DFT results

PBE0@PBE gives the (010) surface of alumotantite (AlTaO4) (film thickness 11.3 Å) a computed VBM–CBM gap of 6.05 eV.
HSE03 gives cubic BAs(110) (space group F-43m, No. 216) (film thickness 5.1 Å) a computed VBM–CBM gap of 0.00 eV. In the lab, BAs (cubic, F-43m) shows a band gap of 2.1 eV (single crystal, (110) face, approximate, interior of cleaved surface, p-type, possible tip-induced band bending, scanning tunnelling spectroscopy).
HSE06@PBE gives CdGeBr6 (space group R3, No. 146) a computed VBM–CBM gap of 2.39 eV.
WC gives Ti(001) (space group Fm-3m, No. 225) (film thickness 8.2 Å) a computed VBM–CBM gap of 0.00 eV. As measured, bulk Ti (P63/mmc) has a band gap of 0 eV (a metal, no gap).
PBE+D3(BJ) predicts that Li2SnN2(11-20) (space group P-3m1, No. 164) (film thickness 6.5 Å) has a computed VBM–CBM gap of 0.85 eV.
LDA predicts that a slab cut parallel to the (110) plane of BaTe (~10 Å thick, outermost Ba replaced by Cd) has a computed VBM–CBM gap of 0.38 eV.
PBE predicts that a slab cut parallel to the (111) plane of MnNi3 (~8 Å thick, outermost Ni replaced by Pt) has a computed VBM–CBM gap of 0.00 eV.
r2SCAN gives a slab cut parallel to the (110) plane of RuAl (~12 Å thick, outermost Al replaced by Zr) a computed VBM–CBM gap of 0.00 eV.
PBE0@PBE predicts that cubic Rb2Se(110) (film thickness 23.0 Å) has a computed VBM–CBM gap of 3.10 eV.
PBE gives LiIO3 (space group P6_3, No. 173) a computed VBM–CBM gap of 3.62 eV. When it is measured, the band gap is 4.43 eV (experimental indirect gap at room temperature).
LDA predicts that the (111) surface of Cu2O (space group Pn-3m) (7.3 Å film) has a computed VBM–CBM gap of 0.61 eV. In experiments on bulk Cu2O (Pn-3m), the band gap is 2.17 eV (300 K, direct).
HSE06@PBE gives 3C-SiC(110) (H-capped slab of thickness 12.3 Å) a computed VBM–CBM gap of 2.75 eV. Experiment gives bulk SiC (3C, F-43m) a band gap of 2.36 eV (approximate).
PBEsol predicts that 4H hexagonal Ag(0001) (film thickness 4.8 Å) has a computed VBM–CBM gap of 0.00 eV. Measurements on bulk Ag (phase not stated) find a band gap of 0 eV (a metal, no gap).
HSE06@PBE gives SrSnS2 (space group P2_1/c, No. 14) a computed VBM–CBM gap of 1.83 eV.
HSE06@PBE predicts that GaAlN2(11-20) (space group P3m1, No. 156) (film thickness 4.8 Å) has a computed VBM–CBM gap of 2.72 eV.
BLYP predicts that B20 RuGe(001) (space group P2_13, No. 198) (film thickness 7.2 Å) has a computed VBM–CBM gap of 0.00 eV. When bulk RuGe (B20 cubic, P213) is measured, the band gap is 0.15 eV (ceramic, electrical resistivity).